First-principles data

| Formula | Space group | System | Theory | Remark | Result | measured |
|---|---|---|---|---|---|---|
| In2GaAl2Sb5 | I-4m2 | - | optB86b-vdW | doubtful: it includes the strain energy of another functional's geometry | formation energy from the elements -0.1 eV/atom | - |
| KNa2TlBrCl3 | Pm | - | DFT-PBEsol | - | mean atomic volume 27 A^3/atom | - |
| TiIn3 | I4/mmm | - | PET-MAD-S 1.6 (machine-learned potential) | - | elastic stiffness constant C44 39.58 GPa; νH 0.261; polycrystalline longitudinal sound velocity 4.008 km s⁻¹; transverse sound velocity vt of the polycrystalline aggregate 2.279 km s⁻¹; θD^el 273.4 K | - |
| In₂HfCl₂Br₄ | C2/m, monoclinic | - | DFT-HSE06 | - | theoretical lowest direct band-gap energy E_dir 3.617 eV | - |
| AgSnGaF₆ | P312, trigonal | (112̄0) in-plane biaxial strain of -3% | SevenNet-0 (machine-learned potential) | - | energy difference ΔE with respect to the unstrained lattice 0.871 meV/atom; direction-averaged in-plane stress σip (positive for tension) -0.416 GPa | - |
| TiNiGa | P6̄2m, hexagonal | (101̄0) in-plane biaxial strain of +1% | DFT-r2SCAN | - | mean atomic volume 14 A^3/atom | unstrained TiNiGa (P-62m): volume = 14.08 Å³/atom (diffraction) |
| NaAg₂AlCl₆ | R3, rhombohedral | - | DFT-PBEsol | - | incompressibility 34 GPa | - |
| V2CAl | R-3m | - | DFT-HSE06 | - | D(E) averaged from about 0.2 eV below to about 0.2 eV above EF 0.651 states/eV per atom; ⟨vF⟩ 3.159 10⁵ m/s | - |